formula & space group & system & theory & result & experiment \\
\hline
hexagonal perovskite Ta$_{4}$Ba$_{5}$O$_{15}$ & - & - & r²SCAN & E$_{form}$ -3.3 eV atom⁻¹ & - \\
lutetium oxysulphide & P$\bar{3}$m1 & - & HSE06 & atomic volume 15 Å³/atom & - \\
changchengite (IrBiS) & - & - & HSE06 & computed direct gap E$_{g}$^dir 1.77 eV; computed electronic band gap E$_{g}$ with SOC included 1.23 eV & - \\
Sn$_{4}$PdLi(114) surface & I4/mcm & - & r²SCAN+rVV10 & work function 4.1 eV & - \\
AlInCu$_{2}$Te$_{4}$ & I$\bar{4}$ & Ni$_\text{Cu}$ defect & the study of a defect (r²SCAN+rVV10, against HSE06's band edges) & energy of formation of the defect with the Fermi energy at the gap centre, in the growth limit that favours it 0.71 eV & - \\
magnesia & Fm$\bar{3}$m & O$_\text{i}$ defect & r²SCAN, against HSE06's band edges & donor transition level below the conduction band minimum 5.64 eV; min(E$_{T}$ − E$_{V}$, E$_{C}$ − E$_{T}$) for the deepest defect level 1.50 eV & - \\
HfZrS6 & Pm & - & optB86b-vdW & atomic volume 21 Å³/atom & - \\
Ag2HgGeTe3S & Cm & Pd on Ag's site & the study of a defect (r²SCAN+rVV10, along one configuration coordinate) & width of the acceptor-related luminescence band at room temperature 0.19 eV & - \\
Sc$_{2}$MnO$_{4}$ & Imma & - & r²SCAN & bulk modulus B$_{0}$ 165 GPa & - \\
GaZr8Ge7O32 & I-4 & - & HSE06 & atomic volume 10 Å³/atom & - \\
Li$_{2}$RbPSe$_{4}$ & I$\bar{4}$2m & - & DD-r²SCANH with spin-orbit coupling & DD-r²SCANH E$_{g}$(min. direct) − E$_{g}$(fundamental) 0.00 eV & - \\
CaCuO2 & P4/mmm & - & r²SCAN+rVV10 & bulk modulus B$_{0}$ 141 GPa & bulk modulus 96 GPa \\